DFT results

[MACE-MPA-0 (machine-learned potential)] HfRh2Ni in P4/mmm, No. 123 (remark: without LO-TO splitting): highest zone-center phonon frequency = 195 cm⁻¹
[PET-OMat-S+D3(BJ) (machine-learned potential)] HfZr2S4Se2 in P-3m1, No. 164 (remark: without LO-TO splitting): highest zone-center phonon frequency = 336 cm⁻¹
[DFT (PBEsol)] Ag3AsSe4 in P-43m, No. 215, -2.4% (111) biaxial strain (remark: without LO-TO splitting): highest zone-center phonon frequency = 228 cm⁻¹
[DFT (PBEsol)] Sr2SiGeO6 in P21, No. 4, constrained to the Ba2SiGeO6 lattice (remark: without LO-TO splitting): highest zone-center phonon frequency = 979 cm⁻¹
[r2SCAN meta-GGA] W2P in I4/mcm, No. 140 (remark: without LO-TO splitting): highest zone-center phonon frequency = 395 cm⁻¹
[PET-OMAD-S (machine-learned potential)] TiCuRhGa in F-43m, No. 216 (remark: without LO-TO splitting): highest zone-center phonon frequency = 238 cm⁻¹
[DFT (PBEsol)] Mo2Cu3Ag3 in Amm2, No. 38 (remark: without LO-TO splitting): highest zone-center phonon frequency = 234 cm⁻¹
[r2SCAN meta-GGA] Zr3Mg in Pmmm, No. 47, constrained to the Zr3Zn lattice (remark: without LO-TO splitting): highest zone-center phonon frequency = 296 cm⁻¹
[DFT (PBEsol)] Hg2SSe in P3m1 (remark: without LO-TO splitting): highest zone-center phonon frequency = 243 cm⁻¹
[DFT (PBEsol)] Na2AgCuTe2 in P-6m2, No. 187 (remark: without LO-TO splitting): highest zone-center phonon frequency = 186 cm⁻¹
[rVV10] AgF in I4/mmm, on the lattice of HgF (remark: without LO-TO splitting): highest zone-center phonon frequency = 205 cm⁻¹
[DFT-LDA] BaCu2Al in R-3m, No. 166, ε = +2.25% along [0001], all other strain components zero (remark: without LO-TO splitting): highest zone-center phonon frequency = 336 cm⁻¹
[HSE06 hybrid DFT] Zr2S in P63/mmc, No. 194, +0.75% strain applied along the [0001] axis (remark: without LO-TO splitting): highest zone-center phonon frequency = 325 cm⁻¹
[r2SCAN meta-GGA] Ga4P2AsSb in P3m1, No. 156, +2% strain applied along the [1-100] axis (remark: without LO-TO splitting): highest zone-center phonon frequency = 364 cm⁻¹
[EAM (force field)] TaNiCu4 in F-43m, on the lattice of TaPtCu4 (remark: without LO-TO splitting): highest zone-center phonon frequency = 408 cm⁻¹
[PET-MAD-S 1.6 (machine-learned potential)] SrLaCu2Sb2 in P-3m1, No. 164 (remark: without LO-TO splitting): highest zone-center phonon frequency = 191 cm⁻¹
[PET-MAD-S 1.6 (machine-learned potential)] CdHg4Te5 in I-4m2, No. 119 (remark: without LO-TO splitting): highest zone-center phonon frequency = 143 cm⁻¹ [experiment: Hg0.8Cd0.2Te (alloy, F-43m): highest zone-centre phonon = 154.2 cm⁻¹ (film, 30 K, far-infrared reflectivity)]
[MACE-MPA-0 (machine-learned potential)] VWO5 in Amm2, No. 38 (remark: without LO-TO splitting): highest zone-center phonon frequency = 805 cm⁻¹
[PET-OMAD-S (machine-learned potential)] La2B3C in Imm2 (remark: without LO-TO splitting): highest zone-center phonon frequency = 751 cm⁻¹
[r2SCAN meta-GGA] MgZrTa in Cmme, No. 67 (remark: without LO-TO splitting): highest zone-center phonon frequency = 249 cm⁻¹
[r2SCAN meta-GGA] Na3La3S3Te2Se in Cm, No. 8 (remark: without LO-TO splitting): highest zone-center phonon frequency = 220 cm⁻¹
[GFN1-xTB (tight binding)] GeSi10C in P3m1, No. 156, -1% (0001) biaxial strain (remark: without LO-TO splitting): highest zone-center phonon frequency = 636 cm⁻¹
[r2SCAN meta-GGA] VCu in P4/mmm, No. 123 (remark: without LO-TO splitting): highest zone-center phonon frequency = 288 cm⁻¹
[rVV10] titanium(IV) telluride (TiTe2) in R3m, No. 160 (remark: without LO-TO splitting): highest zone-center phonon frequency = 249 cm⁻¹